Crystal & Symmetry & Case & Method & Remark & Result & expt. \\
\hline
Rh2SnY3 & - & thin film exposing the (101) face, ~10 Å thick, indexed on the ordered crystal's axes & BLYP & - & electron work function 2.5 eV & - \\
NbSiTi & P31m & titanium-site tungsten, substituted fraction x = 1/9 & r²SCAN+SOC & doubtful: it includes the strain energy of another functional's geometry & substitution energy 1.3 eV & - \\
Cd7MgS8 & P3m1 & cadmium-site mercury (site 2 of 3), substituted fraction x = 1/14 & r²SCAN-L & doubtful: it includes the strain energy of another functional's geometry & substitution energy 1.3 eV & - \\
AlC2Hf4Sb & P-6m2 & antimony-site arsenic, substituted fraction x = 1/4 & mBEEF & doubtful: it includes the strain energy of another functional's geometry & substitution energy -0.5 eV & - \\
GaHf2Nb & - & thin film exposing the (110) face, thickness ≈ 7 Å & HSE06 hybrid DFT & - & electron work function 4.5 eV & - \\
AlCu2Sc4Zn & R-3m & neutral copper vacancy, 32-atom simulation cell & r2SCAN meta-GGA & - & density of states within about 0.4 eV of the Fermi energy 0.768 states/eV per atom & - \\
Sc5Se4Si & - & thin film exposing the (100) face, ≈9-Å-thick layer, film plane {310} in the underlying cubic frame, outermost Se exchanged for Te & HSE12s & - & electron work function 3.3 eV & - \\
Al2Ni3Ru2Si3 & Amm2 & - & HSE06 hybrid DFT & doubtful: the cell and its end members may not have kept one structure & mixing enthalpy with respect to Cmmm Ru2Ni3Al5 and Cmmm Ru2Ni3Si5 -74.94 meV/atom & - \\
CaPt3Sc2 & P4/mmm & (101)-oriented surface, film thickness 12.4 Å & MS-B86bl & doubtful: it includes the strain energy of another functional's geometry & γ_surf 1.6 J/m2 & - \\
NbCo2 & Fd-3m & In substituting for Nb, 1 in 8 & PET-OMat-S (machine-learned potential) & - & substitution energy 0.5 eV & - \\
Cu3Ga2Sc & P63/mmc & (10-10)-oriented surface, film thickness 7.2 Å & HISS & - & electron work function 4.3 eV & - \\
CaCuMg & Pbcm & magnesium-site indium, substituted fraction x = 1/8 & HSE06 hybrid DFT & - & density of states within about 0.4 eV of the Fermi energy 0.410 states/eV per atom & - \\
NiSn & P6/mmm & - & MACE-MPA-0 (machine-learned potential) & - & atomic volume 17 Å³/atom & NiSn (P63/mmc): volume = 18.18 Å³/atom (diffraction) \\
Ag2S4SnTi & Pmn21 & (010)-oriented surface, film thickness 13.1 Å & PET-OMat-S (machine-learned potential) & - & γ_surf 0.1 J/m2 & - \\
Ga2HfY2 & P4/mbm & (100)-oriented surface, film thickness 18.2 Å & v2-sregTM & - & electron work function 3.3 eV & - \\
BaAgI3 & C2/m & (001) surface, 10.2 Å film & DFT (PBEsol) & - & ionization energy 5.6 eV & - \\
BeZnTe2 & Cm & - & r²SCAN+SOC & - & hole effective mass mh* harmonically averaged over directions 0.265 m0 & - \\
AuLaSiZn2 & Imm2 & - & r2SCAN meta-GGA & - & atomic volume 19 Å³/atom & - \\
Ga7AlN6P2 & Cm & neutral Al-on-Ga antisite (site 6 of 7), 32-atom cell & HSE06 hybrid DFT & - & calculated maximum bandgap in the neighbourhood of the Fermi energy 0.788 eV; calculated energy of the lowest unoccupied state relative to the highest occupied state 0.788 eV & - \\
GeSY & I4/mmm & (100)-oriented surface, film thickness 5.6 Å & r2SCAN meta-GGA & - & γ_surf 1.2 J/m2 & - \\
FeO3Rb3 & C2/m & oxygen-site nitrogen (5-fold site), substituted fraction x = 1/12 & r²SCAN+rVV10 & - & net μ_spin per cell 1 Bohr magnetons; largest local magnetic moment (spin contribution) 3.661 Bohr magnetons & - \\
chalcopyrite CdGeP2 & I-42d & Sn substituting for P, 1 in 16 & GAM & doubtful & net μ_spin per cell 0.108 Bohr magnetons; largest local magnetic moment (spin contribution) 0.029 Bohr magnetons & - \\
Hg3Pd4Ta2 & C2/m & - & DFT (PBEsol) & - & ΔEf -0.1 eV/atom & - \\
BaF6Os & R-3 & (11-20)-oriented surface, film thickness 11.2 Å & DFT (PBEsol) & - & electron work function 5.2 eV & - \\
LaW8C9 & Cc & middle pair & BEEF-vdW & doubtful: it includes the strain energy of another functional's geometry & pair interaction energy (negative = attractive) -0.913 eV & - \\
SbAsSSe2 & Cm & - & r²SCAN+D4 & - & ΔEf -0.2 eV/atom & - \\
Al2GaN3Zr6 & C2/m & - & DFT (PBEsol) & - & density of states within about 0.4 eV of the Fermi energy 0.376 states/eV per atom; G_Hill 85.11 GPa; E_Hill 214.2 GPa; maximum phonon frequency at Γ (simulation cell) 530.8 1/cm; mixing enthalpy with respect to R-3m Zr2GaN and R-3m Zr2AlN 3.586 meV/atom; Poisson's ratio from the Hill-averaged bulk and shear moduli 0.259 & - \\
In2N6Sc3Y & P2/m & neutral scandium vacancy (site 1 of 2), 24-atom simulation cell & r2SCAN meta-GGA & - & average nearest-neighbor outward relaxation at the defect site 0.147 angstrom; maximum host-atom displacement 0.159 angstrom & - \\
BiMg6Sn5 & C2/m & tin-site antimony (site 3 of 3), substituted fraction x = 1/10 & BEEF-vdW & - & density of states within about 0.4 eV of the Fermi energy 0.443 states/eV per atom & - \\
O4TaW & Pmn21 & (100)-oriented surface, film thickness 8.3 Å & r2SCAN meta-GGA & - & γ_surf 1.4 J/m2 & - \\
B2Ba2MgS6 & C2/m & (100)-oriented surface, film thickness 14.9 Å & HSE06 hybrid DFT & - & γ_surf 0.4 J/m2 & - \\
AsP5 & - & neutral phosphorus vacancy (site 4 of 5) in a sheet, 30-atom simulation cell & HSE06 hybrid DFT & - & height difference Δz between the highest and lowest atoms 3.143 angstrom; average nearest-neighbor outward relaxation at the defect site 0.019 angstrom; maximum host-atom displacement 0.424 angstrom & - \\